Computed values

Crystal  Space group  System  Theory  Remark  Result  experiment
hexagonal cesium calcium bromide  P63/mmc, hexagonal  -  DFT-HSE06  -  computed widest DOS gap near the Fermi level EF 5.352 eV; computed energy gap between occupied and unoccupied states 5.352 eV  -
monoclinic MoHfLi2O6  C2, monoclinic  -  rSCAN  -  computed band gap 2.89 eV  -
orthorhombic AlCoBi2O6  Pmm2, orthorhombic  neutral O vacancy defect (next to 1 Al), 30-atom supercell  rev-vdW-DF2  not the ground state  mean outward relaxation of the nearest neighbours around the defect 0.864 Å; largest displacement of a host atom 0.864 Å  -
rhombohedral NbTaAg2O6  R-3, rhombohedral  (11-20) surface, 5.5 Å thick film  DFT (LDA)  -  electron affinity χ 3.73 eV  -
TiAsTe  Immm  -  DFT-PBEsol  -  length of lattice vector a 3.538 Å; unit-cell parameter b 5.227 Å; c lattice constant 12.69 Å; density 7.089 g/cm³; average nearest-neighbour interatomic distance 2.688 Å; separation of the closest pair of atoms 2.573 Å  a = 3.573, b = 5.249, c = 12.794 Å (153 K, diffraction, on the paper's own axes)
orthorhombic PdPtGeSi  Pmc21, orthorhombic  -  DFT-PBE  -  DOS within ~0.4 eV of EF 0.280 states/eV per atom  -
rhombohedral CaSrSTe  R3m, rhombohedral  (11-20) surface, 8.8 Å thick film  DFT-PBE  -  γ_surf 0.60 J m⁻²  -
tetragonal HgLa  P4/mmm, tetragonal  substitutional Cd impurity at the Hg site, +3% equibiaxial strain parallel to (001), Cd doping level 25%  DFT-PBEsol  -  DOS within ~0.4 eV of EF 1.119 states/eV per atom  -
tetragonal ordered Zr0.5Hf0.5O2  P-4m2, tetragonal  neutral antisite Zr on the Hf sublattice, 48-atom supercell  DFT-PBEsol  -  mean outward relaxation of the nearest neighbours around the defect 0.017 Å; largest displacement of a host atom 0.018 Å  -
tetragonal CaNa2OF2  P4/mmm, tetragonal  neutral Na vacancy defect, 24-atom cell, μi = μi(pure element)  DFT-PBEsol  doubtful: it includes the strain energy of another functional's geometry  energy of formation 3.17 eV  -
monoclinic TiHf2Se6  C2/m, monoclinic  isolated sheet, 1L nanosheet  DFT (LDA)  -  electron affinity χ 5.49 eV  -
orthorhombic WHfO4  Cmmm, orthorhombic  (010) surface, 3.5 Å thick film  DFT-PBE  doubtful: it includes the strain energy of another functional's geometry  γ_surf 1.16 J m⁻²  -